{"formula": "Zr₃Co₂Sn₃", "sg": "P6̄2m, hexagonal", "xc": "r²SCAN", "calculated density [g/cm3]": 8.167, "nearest-neighbor distance averaged over all atoms [Å]": 2.745, "unit-cell edge length a [Å]": 7.207, "lattice parameter c [Å]": 3.380, "mean distance d_avg of the 12 nearest atoms from the Sn site [Å]": 3.065}
{"formula": "Sr₃Ta₂O₈", "sg": "R3̄m, rhombohedral", "xc": "r²SCAN", "volume [Å³ per atom]": 15.8}
{"formula": "NaCuMnSe2", "sg": "Cm", "xc": "SevenNet-0 (machine-learned potential)", "formation energy [eV atom⁻¹]": -0.58}
{"formula": "Li₂O", "sg": "Pnma, orthorhombic", "case": "+3% (100) biaxial strain, out-of-plane dimension fixed", "xc": "SevenNet-l3i5+D3(BJ) (machine-learned potential)", "E_strain [meV/atom]": 7.025, "mean in-plane stress σ∥ (positive = tensile) [GPa]": 4.719}
{"formula": "Se", "sg": "C222₁, orthorhombic", "case": "under uniaxial strain of -0.5% in the [100] direction", "measured": "unstrained Se (P3221): smallest direct gap = 1.95 eV (at an unstated temperature)", "xc": "evGW0@r2SCAN", "computed direct band gap [eV]": 2.183}
{"formula": "Ta₅Te₂", "sg": "I4/mmm, tetragonal", "xc": "rev-vdW-DF2", "formation energy [eV atom⁻¹]": -0.17}
{"formula": "TlCdCrBr₆", "sg": "P312, trigonal", "xc": "GGA-PBEsol", "calculated density [g/cm3]": 4.956, "nearest-neighbor distance averaged over all atoms [Å]": 2.606, "unit-cell edge length a [Å]": 6.837, "lattice parameter c [Å]": 7.020, "mean distance d_avg of the 2 nearest atoms from the Br site [Å]": 2.625}
{"formula": "β-MoB", "case": "under uniaxial strain of -0.8% in the [010] direction", "xc": "r2SCAN+D3(BJ)-ATM", "remark": "doubtful: the k-mesh, or the interpolation on it, may be too coarse", "density of states within about 0.2 eV of the Fermi energy [states/eV per atom]": 0.417, "mean carrier speed at the Fermi energy [10⁵ m/s]": 6.045}